CrTiBr6 (C2/c) / r2SCAN+U+rVV10 / mean Bader charge (Cr): 1.49 e / mean Bader charge (Ti): 1.80 e / mean Bader charge (Br): -0.55 e
orthorhombic Ag8SnSe6 (Pmn21) / r²SCAN / electron mass (along b): 0.085 m_e / electron mass (along c): 0.097 m_e / electron mass (along a): 0.11 m_e [observed: electron mass = 0.2 m_e (300 K, density-of-states mass from Seebeck and Hall data)]
orthorhombic Ir2Zn2B (Cmcm) / r²SCAN / states at Fermi level with spin-orbit coupling: 0.25 per eV per atom / cohesive energy with spin-orbit coupling: 4.70 eV/atom
cubic Na3AgIn2 (Fd-3m) / r²SCAN / interband ε2 (0.5 eV): 62 / interband ε2 (0.75 eV): 44 / interband ε2 (1 eV): 52 / interband ε2 (1.25 eV): 29 / interband ε2 (1.5 eV): 24 / interband ε2 (2 eV): 12